Computed values

## Ta4Ra5O15 in P-3m1
DFT-HSE06 results
magnetic moment per atom: 0.0 μ_B/atom

## yttrium scandate in P6_3cm
DFT-HSE06 results
computed Eg^dir: 4.87 eV

## Th4C3 in R-3m
r2SCAN+D4 results
formation energy: -0.4 eV/atom
measured: ThC0.75 (alloy, Fm-3m): formation enthalpy = -16.6 kcal/mol (298 K, oxygen bomb calorimetry)

## PtTi3N2 in P63/mmc
r2SCAN, for the best-conducting or the mean polarisation results
remark: above a zero of ε1 at 4.28 eV that is too damped to count
lowest plasmon excitation energy (polarization-averaged or polarized along the best-conducting direction): 12.83 eV

## Sc2CaTe4 in C2/m
HSE06 with spin-orbit coupling results
computed electronic band gap: 0.8 eV

## InTc2Hf3 in P4/mmm
the Boltzmann equation for a metal (r2SCAN, scaled by Ziman's formula, with PBEsol's spin-orbit correction) results
phonon-limited resistivity at 77 K from the Ziman formula (r2SCAN, including any spin-orbit correction): 3.85 μΩ·cm

## PdSbSe in P213, (100) surface
DFT-r2SCAN results
E_surf: 0.5 J m⁻²

## lanarkite-type Pb2O5Se
DFT-r2SCAN results
shear modulus: 16 GPa
Young's modulus E: 42 GPa

## ordered In2Se0.5S2.5 in Pmmn
time-dependent r2SCAN results
main EELS peak energy (TDDFT): 16.4 eV

## La8Ge5Se in I-4
DFT-r2SCAN results
electrical resistivity of a square nanowire 8 nm wide at room temperature (r2SCAN, with any SOC correction): 338.9 μΩ·cm
electron mean free time in the Drude model at room temperature: 5.23 fs
phonon-limited resistivity at 77 K from the Ziman formula (r2SCAN, including any spin-orbit correction): 63.19 μΩ·cm
ħω_p (r²SCAN): 1.75 eV
temperature coefficient of the phonon-limited resistivity at room temperature (r2SCAN, with any spin-orbit correction): 0.344 % per K
resistivity anisotropy ρ_max/ρ_min (r2SCAN, with any spin-orbit correction): 1.01

## nickel selenate in Cmcm
Boltzmann equation in r2SCAN+U results
fraction of the lattice thermal conductivity from wave-like tunneling at room temperature in r2SCAN with a Hubbard U correction: 2.25 %
average frequency-normalised phonon broadening at room temperature at the r2SCAN+U level: 1.6 %

## ordered Zr0.5Ti0.5O2 in P2_12_12
DFT-HSE06 results
aa component of the lattice thermal conductivity tensor at room temperature (phonon Boltzmann equation, DFT-HSE06): 3.83 W/mK
HSE06 phonon thermal conductivity in the b direction at room temperature from Boltzmann transport theory: 4.26 W/mK
κL along c at room temperature (HSE06, phonon BTE): 2.77 W/mK
phonon mean free path at 50% cumulative lattice thermal conductivity at room temperature (BTE, HSE06): 20.6 nm
mean phonon thermal conductivity κph at room temperature for isotopically pure material (Boltzmann transport, HSE06): 3.63 W/mK
fraction of the scattering of heat-carrying phonons arising from four-phonon (4ph) processes in an HSE06 Boltzmann transport calculation at room temperature: 12.9 %

## In2Sc2Se in R-3m
r2SCAN, from the optical spectrum results
intraband plasma frequency: 4.34 eV

## Al4Fe3Mn2 in P-3m1
DFT-PBEsol results
remark: the magnetic order is undecided
highest magnetic moment on any atom: 1.66 Bohr magnetons
volume magnetization μ0M: 0.00 T
spin polarization ratio at the Fermi energy (absolute value): 0.00 %
energy of the lowest non-ferromagnetic order relative to the ferromagnetic state: -1 meV per magnetic atom

## barium squarate in I4/mcm
DFT-r2SCAN results
magnetic moment per atom: 0.0 μ_B/atom

## ordered Cd0.5Zn0.5Te in I-42d
HSE06+D3 results
computed electronic band gap: 2.0 eV

## Mn3CoSi in P213, (100) surface
DFT-r2SCAN results
E_surf: 2.0 J m⁻²

## defect chalcopyrite zinc thiogallate
QSGW with the vertex results
Eg (QSGW with vertex corrections): 4.29 eV
lowest direct QP bandgap (QSGW incl. vertex correction): 4.29 eV

## beta-tin monosulfide in Cmcm
DFT-HSE06 results
computed Eg^dir: 1.11 eV
measured: SnS (Pnma): smallest direct gap = 1.23 eV (20 K, photoreflectance)

## ordered Mg0.25Zn0.75Te in I-42m
Boltzmann equation in r2SCAN+rVV10 results
off-diagonal fraction κOD/κL at room temperature (BTE, r2SCAN): 0.71 %
r2SCAN+rVV10 anisotropy ratio (max/min) of the lattice thermal conductivity at room temperature: 1.03
minimum over directions of the lattice thermal conductivity (LTC) at room temperature using r²SCAN with a dispersion correction: 12.75 W/mK
mode-averaged phonon linewidth normalized by frequency at room temperature in r2SCAN with van der Waals corrections: 1.0 %
direction-averaged lattice contribution to the thermal conductivity at room temperature from Boltzmann transport theory at the r2SCAN level: 13.02 W/mK

## InSc3O in Pm-3m
r2SCAN+rVV10, Reuss's bound at 300 K results
BR (300 K, r2SCAN): 102.3 GPa

## AlAuY2 in Fm-3m
DFT-r2SCAN results
magnetic moment per atom: 0.0 μ_B/atom

## Bi2FeGaO6 in R3
r2SCAN+U results
magnetic moment per atom: 0.0 μ_B/atom

## W5N6 in P63/mcm
Boltzmann equation in r2SCAN+rVV10 results
off-diagonal fraction κOD/κL at room temperature (BTE, r2SCAN): 1.10 %
mean phonon Γ/ω at room temperature (r2SCAN BTE): 0.24 %